Task: estimate the r2SCAN+U result for Sr₂NiNbO₆ (C2/m, monoclinic).
Answer: mean atomic volume 12.1 Å³/atom

Task: estimate the r2SCAN+rVV10 result for Ta2NbS6 (C2/m).
Answer: mean atomic volume 20.0 Å³/atom

Task: estimate the r²SCAN result for La2RhCuAs2O2 (P-4m2).
Answer: mean atomic volume 18.2 Å³/atom

Task: estimate the r²SCAN result for NbV3C2P2 (P3m1).
Answer: mean atomic volume 11.7 Å³/atom

Q: What does r²SCAN give for PaCoAu (Cmcm)?
A: The mean atomic volume is 18.2 Å³/atom.

Q: What does r²SCAN give for Ba₂Pd₆SnSb (C2/m, monoclinic)?
A: The mean atomic volume is 24.0 Å³/atom.

Q: What does r2SCAN+rVV10 give for Au5Bi2Sb2 (C2/m)?
A: The mean atomic volume is 24.3 Å³/atom.

Q: What does r²SCAN give for Sr₂Pd₃CuAs₄ (P4̄m2, tetragonal)?
A: The mean atomic volume is 19.7 Å³/atom.

Task: estimate the r²SCAN result for CaLaON (P4/mmm).
Answer: mean atomic volume 16.6 Å³/atom

Q: What does r2SCAN+U+rVV10 give for Rb₃MnBr₇ (P4/mbm, tetragonal)?
A: The mean atomic volume is 33.4 Å³/atom.

Task: estimate the r2SCAN+rVV10 result for Tl₃Mn₂SbSe₆ (C2/m, monoclinic).
Answer: mean atomic volume 24.7 Å³/atom

Q: What does r²SCAN give for Y2CuAu (P21/m)?
A: The mean atomic volume is 22.8 Å³/atom.

Q: What does r²SCAN give for VRh₄Ga₃ (P4/mmm, tetragonal)?
A: The mean atomic volume is 13.7 Å³/atom.

Task: estimate the r²SCAN result for LuThS₂ (R3̄m, rhombohedral).
Answer: mean atomic volume 21.4 Å³/atom

In experiments on CsRb2SiF7 (P4/mbm), the volume is 17.59 Å³/atom (diffraction).
Q: What does r²SCAN give for CsRb2SiF7 (P4/mbm)?
A: The mean atomic volume is 17.2 Å³/atom.

Q: What does r²SCAN give for Ba₂Ag₇Zn₂ (C2/m, monoclinic)?
A: The mean atomic volume is 24.0 Å³/atom.

Q: What does r²SCAN give for La2WO4(TeO3)2 (C2/c)?
A: The mean atomic volume is 14.8 Å³/atom.

Q: What does r²SCAN give for LaAl (Pbcm, orthorhombic)?
A: The mean atomic volume is 26.7 Å³/atom.

Q: What does r2SCAN+U give for MgMn4O8 (Pc)?
A: The mean atomic volume is 11.0 Å³/atom.

Q: What does r2SCAN+rVV10 give for Rb2CaCdBr6 (P21/c)?
A: The mean atomic volume is 32.8 Å³/atom.

Q: What does r²SCAN give for CrRh₄IrGa₂ (P4/mmm, tetragonal)?
A: The mean atomic volume is 13.7 Å³/atom.

Task: estimate the r²SCAN result for V₄W₄Mo₃ (I4/mmm, tetragonal).
Answer: mean atomic volume 14.8 Å³/atom

Task: estimate the r2SCAN+rVV10 result for Sr₈AsP₃Cl₄ (R3̄m, rhombohedral).
Answer: mean atomic volume 29.8 Å³/atom

Task: estimate the r²SCAN result for Ta₃Mo₂Mn (Cmmm, orthorhombic).
Answer: mean atomic volume 15.9 Å³/atom